According to MN15, Cu4Zr2Se3S3 (Cm) (-4.5% biaxial strain in the (001) plane, other dimensions held) has a computed band gap of 2.5 eV.
At the HSE06 level, ordered CdS0.75Te0.25 (Cm, No. 8) (-1.5% uniaxial strain along [100], other dimensions held) shows an avg. NN distance r_NN of 2.575 Å, a shortest S nearest-neighbour distance of 2.527 Å and a longest S bond length in the first coordination shell of 2.594 Å.
According to MACE-MPA-0 (machine-learned potential), TaW2N3 (P4/mmm, No. 123) has an E_form of -0.4 eV per atom.
According to LDA, GeSi5 (C2/m, No. 12) has a computed minimum vertical band gap of 0.533 eV.
At the vdW-DF3-opt2 level, TeS2 (R-3m) (-3% biaxial strain in the (0001) plane) shows a strain energy per atom of 15.91 meV per atom and an average in-plane normal stress (+ tensile, − compressive) of -3.579 GPa.
According to r2SCAN, monoclinic wolframite-type CuWO4 (P2/c) (+3% biaxial strain in the (010) plane, other dimensions held) (remark: not the ground state) has a min. optical phonon freq. at Γ (imag. as negative) of 74.55 1/cm.
At the AM05+U+SOC level, CaEuPdPtGe6 (Amm2, No. 38) shows a net spin moment of 0.7 μ_B/atom.
According to r2SCAN, ordered In0.25Ga0.75N (Pmm2, No. 25) has an atomic volume of 12 Å3/atom.
According to PET-MAD-S 1.6 (machine-learned potential), SrCdSi (P6_3/mmc, No. 194) has an E_form of -0.4 eV per atom.
At the r2SCAN level, SnGe (P63mc) (remark: without LO-TO splitting) shows a maximum zone-center phonon frequency (no LO-TO splitting) of 238 1/cm.
At the r2SCAN level, sphalerite (ZnS) (+1% biaxial strain in the (111) plane, other dimensions held) shows a strain energy per atom of 2.060 meV per atom and an average in-plane normal stress (+ tensile, − compressive) of 1.816 GPa.
According to r2SCAN, Zn2PN3 (Cmc21) has a volumetric mass density of 5.400 g/cm^3, an avg. NN distance r_NN of 1.756 Å, a lattice constant a of 9.329 Å, a cell length b of 5.448 Å, a lattice parameter c of 4.931 Å and a mean P-site bond distance (CN = 4) of 1.661 Å. As measured, it has a = 9.418, b = 5.44, c = 4.948 Å (powder X-ray diffraction, on the paper's own axes).